Simulation summary

According to DFT-PBEsol, perovskite YTiO3 (space group Pnma) has a site-resolved spin magnetic moment of Ti of 0.60 Bohr magnetons. Measurements on it find an ordered moment of 0.77 μB (powder, for Ti, low temperature, neutron diffraction).
At the PBE0 level, NaH3Se2O6 (space group P2_1/c, #14) shows a formation energy from the elements of -1.03 eV per atom. Experiment gives it a formation enthalpy of -1316.6 kJ/mol, or -1.1372 eV/atom (single crystal, 298.15 K, solution/reaction calorimetry).
According to PBE0, defect chalcopyrite Ga2ZnS4 has a unit cell dimension a of 5.341 angstrom and a cell parameter along the c axis of 10.405 angstrom. In the lab, it shows a = 5.274, c = 10.44 Å (thiogallate).
According to r²SCANh, Hg2Pt (space group P4/mmm, #123) has a unit cell dimension a of 4.742 angstrom and a cell parameter along the c axis of 2.953 angstrom. Experiment gives it a = 4.68, c = 2.91 Å.
At the B3LYP level, InSb shows a unit cell dimension a of 6.662 angstrom. In experiments on it, a = 6.48 Å (cubic).
At the DFT-PBE level, CaWO4 (space group I41/a) shows a clamped-ion dielectric permittivity ε(∞) of 3.73. As measured, it has an electronic permittivity of 3.4 (in the basal plane).
At the DFT (LDA) level, V2CaO6 (space group C2/m, #12) shows a clamped-ion dielectric permittivity ε(∞) of 4.24.
According to vdW-DF-cx, Fe2P-type Pt2Ge (space group P-62m) has a unit cell dimension a of 6.765 angstrom and a cell parameter along the c axis of 3.476 angstrom. In experiments on it, a = 6.67, c = 3.52 Å (C22).
At the vdW-DF3-opt2 level, wurtz-stannite GaCd2AgS4 shows a formation energy from the elements of -0.59 eV per atom.
At the DFT-PBEsol level, La4Cu6MnS10 (space group P-1) shows a formation energy from the elements of -1.23 eV per atom.
At the B3LYP level, Ni3B (space group Pnma, #62) shows a formation energy from the elements of -0.14 eV per atom. When it is measured, the formation enthalpy is -88.9 kJ/mol (orthorhombic, 298 K).
According to DFT (LDA), CrAs (space group Pnma, #62) has a V/N of 13.3 Å³ per atom. As measured, it has a volume of 15.57 Å³/atom (diffraction).
At the r²SCAN+rVV10 level, CrF2 (space group P2_1/c, #14) shows a cohesive energy per atom of 4.55 eV per atom. Measurements on it find a cohesive energy of 4.75 eV per atom (heats of formation).
According to BLYP, MgEu9B20O41S2 (space group P6_3/m, #176) has a formation energy from the elements of -2.72 eV per atom.
According to B3LYP, SnP2S6 (space group R3, #146) (remark: it relaxed far from the starting structure) has a formation energy from the elements of -0.28 eV per atom.
According to optB88-vdW, RbPb2Br5 (space group I4/mcm) has a computed minimum vertical gap between the valence and conduction bands of 3.04 eV. Experimentally, RbPb2Br5 (I4/mcm) has an optical gap of 3.36 eV (tetragonal (NH4)Pb2Br5 type, powder, 300 K, diffuse reflectance UV-Vis).
According to MS2, cubic Laves phase Ir2Nd has a unit cell dimension a of 7.578 angstrom. Measurements on it find a = 7.605 Å (diffraction).
At the rVV10 level, Ca4GdO10B3 (space group Cm, #8) shows an orientation-averaged shear modulus G of 42.0 GPa, an aggregate Young's modulus of 111 GPa, a ν_iso of 0.322, an elastic stiffness coefficient c11 of 167 GPa, an elastic stiffness coefficient c12 of 67.5 GPa and an elastic stiffness coefficient c13 of 82.8 GPa.
According to DFT-HSE06, rock-salt SrTe (space group Fm-3m) has a computed minimum vertical gap between the valence and conduction bands of 3.29 eV. When SrTe (Fm-3m) is measured, the smallest direct gap is 3.6 eV (optical spectroscopy).
At the BLYP level, AlI3 (space group P2_1/c, #14) (remark: it relaxed far from the starting structure) shows a unit cell dimension a of 15.254 angstrom, a b of 11.222 angstrom, a cell parameter along the c axis of 20.682 angstrom and a β of 111.93 degrees.
According to DFT-r2SCAN, PtMn (space group P4/mmm, #123) (remark: in its own antiferromagnetic order) has a magnetic moment of 0.00 μB per atom.
At the r²SCAN+rVV10 level, tetragonal PtS shows a computed E_gap of 0.81 eV. As measured, PtS (P42/mmc) has an optical gap of 0.8 eV (300 K, direct).
At the B3LYP level, wolframite-type MgMoO4 (space group P2/c) (remark: of the electrons alone, at long wavelengths) shows an index of refraction (n) of 2.05 and a linear birefringence of 0.232. As measured, MgMoO4 (C2/m) has a refractive index of 1.82 (powder, at 589 nm, least principal value, grain immersion in white light).
According to vdW-DF3-opt2, KSbSe2 (space group P-1, #2) has a unit cell dimension a of 6.413 angstrom, a b of 6.393 angstrom, a cell parameter along the c axis of 12.457 angstrom, an α of 99.35 degrees, a β of 99.21 degrees and an interaxial angle gamma of 102.92 degrees.
According to r²SCAN+D3, TiB (space group Pnma) has a magnetic moment of 0.00 μB per atom.
At the DFT-r2SCAN level, sanmartinite (WZnO4) (geometry optimized at the r²SCAN+rVV10 level) (remark: of the electrons alone, at long wavelengths) shows an index of refraction (n) of 2.22 and a linear birefringence of 0.156. In experiments on WZnO4 (P2/c), the refractive index is 2.2.
At the r²SCAN0 level, ZnY2BaO5 (space group Pnma, #62) shows a formation energy from the elements of -3.21 eV per atom.
According to LAK, Tb4GaSbS9 (space group Aea2) has a unit cell dimension a of 13.681 angstrom, a b of 14.107 angstrom and a cell parameter along the c axis of 14.341 angstrom. Experiment gives it a = 13.53, b = 13.85, c = 14.05 Å (293 K, diffraction, on the paper's own axes).
At the r²SCAN-L level, CuTlSe2 (space group I-42d, #122) shows a formation energy from the elements of -0.27 eV per atom. Experiment gives CuTlSe2 (I-42d) a formation enthalpy of -97.91 kJ/mol (298 K, EMF with Cu4RbCl3I2 solid electrolyte).
At the DFT-HSE06 level, Nd2Ti2O7 (space group P21) (remark: of the electrons alone, at long wavelengths) shows an index of refraction (n) of 2.16 and a linear birefringence of 0.0878.
According to r²SCAN+rVV10, NiMn (space group P4/mmm, #123) has a formation energy from the elements of -0.29 eV per atom.
At the optB88-vdW level, MnB4 (space group P2_1/c, #14) shows an orientation-averaged shear modulus G of 232 GPa, an aggregate Young's modulus of 539 GPa, a ν_iso of 0.160, an elastic stiffness coefficient c11 of 507 GPa, an elastic stiffness coefficient c12 of 85.3 GPa and an elastic stiffness coefficient c13 of 94.9 GPa.